DFT results

Crystal & Space group & Case & Theory & Remark & Theoretical band gap [eV] & measured \\
\hline
V$_{5}$Mo$_{3}$ & P4/mmm & +2.4% uniaxial strain along [001], other dimensions held & DFT-PBEsol & - & 0.00 & - \\
HfPtVS$_{6}$ & P312 & - & rev-vdW-DF2 & - & 0.00 & - \\
InSnTe$_{2}$ & P4/mmm & - & DFT-HSE06 & - & 0.00 & - \\
W$_{2}$NiAg & Pmm2 & at 4 GPa & DFT-r2SCAN & - & 0.00 & - \\
In3Ga2P5 & R-3m & on the lattice of In3Al2P5 & DFT-r2SCAN & - & 0.00 & - \\
Sc4Ni6SnGe3 & Pm & at 4.5 GPa & mBEEF & - & 0.00 & - \\
Pb$_{4}$S$_{3}$Te & C2/m & - & DFT-r2SCAN & - & 0.83 & - \\
CdZn4S2Te3 & Cm & - & LAK & - & 1.67 & - \\
Tl$_{2}$SeCl$_{4}$Br$_{2}$ & I4/mmm & +3% biaxial strain in the (001) plane, other dimensions held & DSH & - & 3.73 & - \\
andalusite (Al$_{2}$SiO$_{5}$) & - & +3.6% shear strain between [100] and [001] & LAK & - & 5.51 & unstrained Al2SiO5 (andalusite, Pnnm): band gap = 9.2 eV (300 K, normal-incidence specular reflectance) \\
ScGe$_{2}$SbTe$_{5}$ & P3m1 & at 2 GPa & evGW0@r2SCAN & doubtful & 0.44 & - \\
tetradymite (Bi$_{2}$Te$_{2}$S) & R-3m & - & rev-vdW-DF2 & - & 0.17 & band gap = 0.22 eV (polycrystal, from the Seebeck coefficient against temperature) \\
Al$_{8}$PAs$_{3}$Sb$_{4}$ & C2 & - & mBJ+SOC & - & 1.72 & - \\
TlAgCdS2 & P2/c & - & r2SCANh & - & 2.04 & - \\
FeCoPI & Pmm2 & - & DFT-r2SCAN & - & 0.00 & - \\
NaSrGeNbO$_{6}$ & F-43m & on the lattice of NaSrSnNbO6 & DFT-HSE06 & - & 3.90 & - \\
HfZr$_{3}$S$_{3}$Se$_{5}$ & Cm & at 2 GPa & HSE06+D3(BJ) & - & 0.90 & - \\
silver gallium telluride & P-4m2 & - & B1WC & - & 0.52 & AgGaTe2 (chalcopyrite, I-42d): band gap = 1.32 eV (298 K, direct) \\
Ag$_{5}$Pd$_{5}$Sn$_{2}$ & Pmm2 & Pmm2 order with 58% unlike pairs & vdW-DF3-opt2 & - & 0.00 & - \\
Ni3Cu6Sn2Bi & P3m1 & - & HSE03 & - & 0.00 & - \\
Cr8Co & I4/mmm & +1.2% uniaxial strain along [100] & DFT-r2SCAN & - & 0.00 & - \\
NiSi & C2/m & on the lattice of NiGe & DFT-r2SCAN & - & 0.00 & unstrained NiSi (Pnma): band gap = 0 eV (metallic, no gap) \\
Rb$_{2}$LaBiSe$_{4}$ & P2/m & at 1 GPa & RS-DDH & - & 2.57 & - \\
K$_{5}$AuBi$_{2}$ & R-3m & - & rev-vdW-DF2 & - & 0.26 & - \\